Computed values

AlB2-type VB2 in No. 191, uniaxial strain ε = +1.6% along [1-100] by WC -> D(E) averaged from about 0.2 eV below to about 0.2 eV above EF 0.411 states/eV per atom, average Fermi velocity 4.833 10⁵ m/s
tetragonal MgHgS2 in No. 115, -3.6% (001) biaxial strain by DFT (PBEsol) -> cell volume per atom 23.4 Å3/atom
trigonal PbSiCSn in No. 156 by rev-vdW-DF2 -> formation energy per atom 0.46 eV atom⁻¹
tetragonal BaCuSnO4 in No. 107, P = 8 GPa by DFT-LDA (remark: doubtful) -> D(E) averaged from about 0.2 eV below to about 0.2 eV above EF 0.166 states/eV per atom
trigonal WMo2 in No. 164 by DFT (r2SCAN) -> D(E) averaged from about 0.2 eV below to about 0.2 eV above EF 0.501 states/eV per atom
monoclinic TiSi3O8 in No. 12 by vdW-DF-C09 -> theoretical smallest direct gap 1.664 eV
monoclinic CoPt2NiSi4 in No. 6 by MACE-MPA-0 (machine-learned potential) (remark: without LO-TO splitting) -> highest-frequency Γ mode without LO–TO splitting 382 cm⁻¹
orthorhombic TiW2NbSi4 in No. 25, uniaxial strain ε = -1% along [010] by BLYP (remark: doubtful: it relaxed to a cell whose proportions differ from the given one's by over 8%) -> D(E) averaged from about 0.2 eV below to about 0.2 eV above EF 0.578 states/eV per atom, E_strained − E_unstrained 0.200 meV per atom, σ (uniaxial, tension positive) -0.457 GPa
SrSnO3 in Imma, -4.5% biaxial strain in the (001) plane, other dimensions held by DFT (PBEsol) -> E_strained − E_unstrained 65.84 meV per atom, mean in-plane normal stress in the tension-positive convention -19.10 GPa
zinc-blende GaAs in F-43m by PET-OMat-S (machine-learned potential) -> cell volume per atom 23.8 Å3/atom [expt.: volume 22.59 Å³/atom (diffraction)]
hexagonal Pd6GeSi2 in No. 174, uniaxial strain ε = +1% along [0001] by DFT (r2SCAN) (remark: doubtful: the k-mesh, or the interpolation on it, may be too coarse) -> D(E) averaged from about 0.2 eV below to about 0.2 eV above EF 0.205 states/eV per atom
B4 MgSe by HSE06@PBE -> theoretical band-gap energy 3.56 eV [expt.: MgSe (zinc blende, F-43m): band gap 4.05 eV (300 K)]
AgLiSb2F12 in R-3m, at 10 GPa by DFT (PBE) -> theoretical band-gap energy 1.40 eV
monoclinic Sc4InAlN6 in No. 8 by DFT (PBEsol) -> cell volume per atom 11.0 Å3/atom
L10 NiZn in P4/mmm, -0.5% uniaxial strain along [110] by DFT (PBE) -> mean lateral strain ε_lat 0.199 %
monoclinic InLiO in No. 12, P = 8 GPa by DFT (r2SCAN) -> D(E) averaged from about 0.4 eV below to about 0.4 eV above EF 0.123 states/eV per atom
rhombohedral MgZnGe2O6 in No. 146 by revPBE (remark: doubtful) -> harmonic mean of the directional hole effective masses 2.886 m₀
Ga3AlP3As in Amm2, +2.4% uniaxial strain along [100] by PBE0@PBE -> theoretical band-gap energy 2.54 eV
hexagonal Ba3SrNb2O9 in No. 194, -0.75% (0001) biaxial strain by HSE06@PBE -> theoretical band-gap energy 5.36 eV
ZrTi3O8 in P2/m by DFT (PBE) (remark: doubtful) -> electron effective mass m* 0.88 m₀
hexagonal WMoS2Se2 in No. 187, -1.5% (0001) biaxial strain by GFN1-xTB (tight binding) (remark: doubtful: it relaxed to a cell whose proportions differ from the given one's by over 8%) -> E_strained − E_unstrained 5.134 meV per atom, mean in-plane normal stress in the tension-positive convention -3.080 GPa
hexagonal ZrBeSi in No. 194, -1% (11-20) biaxial strain by HSEsol -> theoretical band-gap energy 0.00 eV
hexagonal CoNi in No. 194, in the unit cell of CoCu by rSCAN -> net spin moment 1.24 Bohr magnetons per atom [expt.: unstrained Co0.5Ni0.5 (alloy, fcc, Fm-3m): saturation moment per atom 1.173 μB (298 K)]
hexagonal WO3 in No. 191 by DFT (PBEsol) (remark: doubtful) -> harmonic mean of the directional hole effective masses 1.875 m₀